[GGA-PBE] ZrSiS in No. 129: average volume per atom = 17.1 Å³ per atom [experiment: volume 16.95 Å³/atom (diffraction)]
[GGA-PBE] TaVS5 in No. 107: average volume per atom = 31.8 Å³ per atom
[r²SCAN] LuVS4 in No. 141, -3% uniaxial deformation along [110], cell otherwise fixed: harmonic mean of the directional hole effective masses = 1.155 m₀, energy difference ΔE with respect to the unstrained lattice = 5.843 meV per atom, σ_uniaxial (tensile > 0) = -2.487 GPa
[PBE+D3(BJ)] WSnS3Te in No. 187: near-Fermi-level density of states (DOS, window half-width ≈ 0.4 eV) = 0.212 states/eV per atom
[GGA-PBEsol] PdRuSi in No. 189: near-Fermi-level density of states (DOS, window half-width ≈ 0.2 eV) = 0.898 states/eV per atom, spin polarisation in the vicinity of the Fermi level = -8.34 %, largest atomic spin magnetic moment = 0.221 μ_B
[r²SCAN] In3V3N8 in No. 174: electron band mass = 2.19 m₀
[GGA-PBE] PbSi2CGe2 in No. 156 (remark: doubtful: the cells may differ in a second way, such as a distortion that only some of them made, so their differences needn't come from the stated change): near-Fermi-level density of states (DOS, window half-width ≈ 0.2 eV) = 0.288 states/eV per atom
[SevenNet-0 (machine-learned potential)] GdScO3 in P3m1: elastic modulus C11 = 204.9 GPa, elastic modulus C12 = 156.5 GPa, elastic modulus C13 = 79.23 GPa, elastic modulus C33 = 134.7 GPa, elastic modulus C44 = 56.38 GPa